First-principles data

| Crystal | Space group | System | Functional | Calculated smallest direct gap [eV] | measured |
|---|---|---|---|---|---|
| rock-salt RbBr | Fm-3m | at 1.5 GPa | HSE06@PBE | 5.698 | RbBr (rocksalt, Fm-3m) at ambient pressure: band gap 7.4 eV |
| 2H-AgGaO2 | P63/mmc | - | DFT-LDA | 2.101 | AgGaO2 (β, cristobalite structure, Pna21): band gap 2.18 eV |
| zinc(II) oxide | - | - | r2SCAN meta-GGA | 1.225 | band gap 3.3 eV (hexagonal) |
| Ca₂ZnN₂ | I4/mmm, #139 | - | PBEsol+D3(BJ) | 1.030 | smallest direct gap 1.9 eV (crystalline Ca2ZnN2, powder) |